{"compound": "Li2AgSn", "space_group": "Fm-3m, no. 225", "method": "PET-MAD-S 1.6 (machine-learned potential)", "minimum optical phonon frequency ω_min at the Γ point (imaginary modes negative) [1/cm]": 74.85}
{"compound": "Sr3Fe2O5Br2", "space_group": "I4/mmm, no. 139", "system": "uniaxial strain ∥ [001]: +0.75%", "method": "PBE+D3(BJ)", "atomic volume [Å³ per atom]": 16.5, "experimental value": "unstrained Sr3Fe2O5Br2 (I4/mmm): volume = 16.56 Å³/atom (diffraction)"}